Simulation summary

hybrid DFT (HSE06) run on UNi2P2 (space group P4/nmm) finished: computed energy band gap = 0.0 eV
DFT-PBEsol run on Li2CaPbCl6 (space group R3), uniaxial strain ε = -1.5% along [0001] finished: mean atomic volume = 23 Å^3/atom
MACE-MPA-0 (machine-learned potential) run on LaLuSbBi (space group R3m) finished: isotropic shear modulus μ (Hill approximation) = 29.77 GPa, VRH-averaged elastic modulus E = 75.10 GPa, elastic stiffness constant C11 = 90.77 GPa, elastic stiffness constant C12 = 30.76 GPa, elastic stiffness constant C13 = 37.82 GPa, elastic stiffness constant C33 = 77.75 GPa
hybrid DFT (HSE06) run on CoAgAl (space group P3m1) (remark: doubtful) finished: ΔE_f = 0.0 eV/atom
MACE-MPA-0 (machine-learned potential) run on CoPd2Cu3Sn6 (space group P3m1) finished: elastic stiffness constant C44 = 41.23 GPa, Poisson's ratio (Voigt–Reuss–Hill average) = 0.352, v_L (polycrystal) = 3.818 km s⁻¹, transverse acoustic velocity v_T in polycrystalline form = 1.824 km s⁻¹, Debye temperature from elastic wave velocities = 227.3 K
TASK run on BeCd3S4 (space group I-42m), uniaxial strain ε = +2% along [110] finished: hole effective mass (harmonic mean over directions) = 0.533 m0
OFR2 run on Pd5PbAs (space group P4/mmm), -2.4% biaxial strain in the (001) plane (remark: doubtful) finished: density of states within about 0.2 eV of the Fermi energy = 0.342 states/eV per atom
hybrid DFT (HSE06) run on Ru2Ge3 (space group R-3c), (10-10) in-plane biaxial strain of +1% finished: mean atomic volume = 17 Å^3/atom [measured: unstrained Ru2Ge3 (Pbcn): volume 15.11 Å³/atom (diffraction)]
DFT (LDA) run on IrCuO4 (space group Cmmm) (remark: doubtful) finished: mean atomic volume = 10 Å^3/atom
DFT (r2SCAN) run on C2H4N2S2 (space group P21/c) (remark: doubtful: it includes the strain energy of another functional's geometry) finished: ΔE_f = 0.0 eV/atom
DFT-PBEsol run on Au4Hg3 (space group Immm) (remark: without LO-TO splitting) finished: maximum zone-center phonon frequency (no LO-TO splitting) = 119 cm-1
DFT (r2SCAN) run on SrZrSe3 (space group Pnma), uniaxial strain ε = +0.5% along [001] finished: conduction-band effective mass = 0.57 m0
DFT-PBEsol run on Na2SeO4 (space group Cmcm) finished: D_calc = 3.205 g/cm³, mean nearest-neighbour (NN) spacing = 1.851 Å, lattice parameter along the a axis = 5.930 Å, b-axis lattice constant = 9.307 Å, c = 7.095 Å, ⟨d_NN⟩ (Se site, 4-fold coordination) = 1.665 Å [measured: Na2SeO4 (orthorhombic, Fddd): density 3.213 g/cm³]
DFT (LDA) run on CH7F5N6O2S (space group P-1), pressure: 3 GPa finished: computed E_g (direct) = 2.940 eV
MS0 run on Ni3AgSb2Bi (space group Cm) finished: density of states within about 0.2 eV of the Fermi energy = 0.428 states/eV per atom
DFT-PBEsol run on LaCuF6 (space group R-3m) finished: ΔE_f = -2.7 eV/atom